Simulation summary

- SiGe [R3m], +1.6% biaxial strain in the (0001) plane: GGA-PBE cell volume per atom 22.7 Å³/atom
- platinum palladium germanide (PtPdGe₂) [Pmc2₁]: PET-OMAD-S (machine-learned potential) cell volume per atom 16.0 Å³/atom
- zinc-blende gallium nitride [F4̄3m]: PET-OMat-S (machine-learned potential) cell volume per atom 11.8 Å³/atom; vs observed: GaN (P63mc): volume = 11.52 Å³/atom (diffraction)
- Sn5SeTe4 [R-3m], +0.5% biaxial strain in the (0001) plane: GGA-PBEsol cell volume per atom 30.2 Å³/atom
- TaNi₃GeSi₃ [Pm]: GGA-PBEsol cell volume per atom 13.2 Å³/atom
- vanadium niobium nitride (VNbN₂) [P3m1], at 1.5 GPa: r²SCAN cell volume per atom 11.9 Å³/atom
- Cd₃S₂Se [P3m1], -1% uniaxial strain along [0001]: Stillinger-Weber (force field) cell volume per atom 25.6 Å³/atom
- silver orthovanadate (Ag₃VO₄) [C2/c]: GGA-PBE cell volume per atom 15.0 Å³/atom; vs observed: volume = 14.58 Å³/atom (100 K, diffraction)
- intermetallic SrHfCu₁₀ [P6/mmm]: SevenNet-l3i5 (machine-learned potential) cell volume per atom 14.8 Å³/atom
- Au₈O₃S [P4̄2m], -0.8% biaxial strain in the (001) plane: PET-OMat-S (machine-learned potential) cell volume per atom 19.5 Å³/atom
- ilmenite cadmium titanate [R3̄]: PET-OMAD-S (machine-learned potential) cell volume per atom 11.7 Å³/atom; vs observed: volume = 11.85 Å³/atom (diffraction)
- Ca3VCAs2 [P-6m2]: GGA-PBEsol cell volume per atom 21.5 Å³/atom
- chromium molybdenum nitride (CrMoN₂) [P3̄m1], +1.5% uniaxial strain along [1-100]: GGA-PBEsol cell volume per atom 8.9 Å³/atom
- CuCNSe [R3m]: GGA-PBEsol cell volume per atom 19.2 Å³/atom
- calcium magnesium silicide (CaMgSi) [Pnma], +2.4% uniaxial strain along [001]: GGA-PBE cell volume per atom 23.2 Å³/atom; vs observed: unstrained CaMgSi (Pnma): volume = 22.68 Å³/atom (100 K, diffraction)
- Al2AsSb [P3m1], +2% uniaxial strain along [0001]: PET-OMat-S+D3(BJ) (machine-learned potential) cell volume per atom 26.2 Å³/atom
- Tl₃GeF₇ [P4/mbm], +0.8% biaxial strain in the (001) plane: PET-MAD-S 1.6 (machine-learned potential) cell volume per atom 17.2 Å³/atom
- Ta₂Zr₃CN₄ [I4/mmm]: PET-MAD-S 1.6 (machine-learned potential) cell volume per atom 11.7 Å³/atom
- tungsten platinum silicide (WPtSi) [Pnma]: PET-OMAD-S (machine-learned potential) cell volume per atom 14.3 Å³/atom
- Ni2InSb [Pmm2], at 4 GPa: GGA-PBEsol cell volume per atom 15.7 Å³/atom
- gray tin (tin): CHGNet 0.3.0 (machine-learned potential) cell volume per atom 36.9 Å³/atom; vs observed: volume = 34.19 Å³/atom (diffraction)
- iron nickel germanide (FeNi₂Ge) [P4/mmm], +1% biaxial strain in the (001) plane: GGA-PBEsol (remark: not the ground state) cell volume per atom 11.3 Å³/atom
- Zr₂SeTe₃ [P3m1]: rVV10 cell volume per atom 30.3 Å³/atom
- HfZrTiS6 [P3m1]: r²SCAN cell volume per atom 18.5 Å³/atom